Computed values

r2SCAN gives D019 Fe3Sn in P63/mmc (+0.5% uniaxial strain along [1-100]) an electronic density of states near the Fermi level (within about 0.2 eV) of 0.535 states/eV per atom, a spin polarisation in the vicinity of the Fermi level of -32.02 % and a maximum spin magnetic moment on a single atom of 2.797 μ_B. Experimentally, unstrained Fe3Sn (P63/mmc) has an ordered moment of 2.27 μB (single crystal, for Fe, 2 K, SQUID saturation magnetisation per Fe).
r2SCAN gives InGa6P7 in Imm2 (+2.4% biaxial strain in the (001) plane) a calculated minimum vertical band gap of 1.691 eV.
HSE12 gives half-Heusler ErPtBi a magnetization M of 1.00 μB per atom.
PET-OMat-S (machine-learned potential) predicts that CsTlBa2Br6 in R3 (remark: without LO-TO splitting) has a highest Γ-point phonon frequency of 128 cm⁻¹.
PBEsol gives niobium(V) oxide in C2/m (+3% uniaxial strain along [001]) a wavenumber of the lowest-lying optical phonon at the Brillouin zone centre (negative if imaginary) of 85.45 cm⁻¹, an average high-frequency dielectric constant of 4.208 and a static refractive index n(0) averaged over directions of 2.051. In the lab, unstrained Nb2O5 (B, C2/c) shows a refractive index of 2.64 (at 632.8 nm).
WC gives SrAgPO4 in Cmcm a formation energy from the elements of -2.26 eV per atom.
PBEsol gives Rb2BaMgSb2 in P-4m2 (remark: doubtful) a static dielectric constant of 18.5.
optB88-vdW gives ordered ZnS0.4Se0.6 in R3m a calculated band gap of 1.29 eV. In the lab, ZnS0.4Se0.6 (alloy, F-43m) shows a band gap of 2.83 eV (film, optical transmittance).